| Crystal | Symmetry | System | Theory | Remark | Result | experiment |
|---|---|---|---|---|---|---|
| orthorhombic divanadium pentoxide | Pmmn | - | PBEsol | - | lattice constant a 3.537 Å; lattice constant b 11.51 Å; lattice constant c 4.370 Å | a = 11.512, b = 4.371, c = 3.564 Å (alpha, orthorhombic layered, Pmnm setting, X-ray diffraction, on the paper's own axes) |
| MnFe2PdNi2 | P4/mmm | - | SevenNet-0 (machine-learned potential) | - | bulk modulus 132 GPa | - |
| BaBi3 | Pm-3m | (311) surface, 7.6 Å film | r2SCAN+SOC | doubtful | density of states within about 0.2 eV of the Fermi level 0.539 states/eV per atom | - |
| Mg2Pt4Pd2B | - | (101) film, about 9 Å thick ({111} on the underlying cubic axes) | r2SCAN | - | work function 5.02 eV | - |